Simulation summary

MACE-MPA-0 (machine-learned potential) run on α-quartz GeO2 (P3221, No. 154) finished: atomic volume = 14.4 Å³/atom [experiment: volume 13.54 Å³/atom (298 K, diffraction)]
r2SCAN run on Ta6CN5 (Amm2, No. 38) finished: atomic volume = 11.5 Å³/atom
optB86b-vdW run on Ge4S2TeSe (Pm) finished: atomic volume = 23.4 Å³/atom
PBE run on Ga2AsSb (P3m1, No. 156) finished: atomic volume = 26.8 Å³/atom
r2SCAN+D3(BJ) run on ZnBaOS (Cmcm, No. 63) finished: atomic volume = 19.2 Å³/atom [experiment: volume 19.47 Å³/atom (240 K, diffraction)]
AM05 run on Zn4SSeTe2 (Pm, No. 6) finished: atomic volume = 25.1 Å³/atom
EAM (force field) run on hcp Fe (P63/mmc) finished: atomic volume = 12.3 Å³/atom [experiment: Fe (Im-3m): volume 11.64 Å³/atom (10 K, diffraction)]
PBEsol run on TiSi (Cmmm, No. 65) finished: atomic volume = 14.1 Å³/atom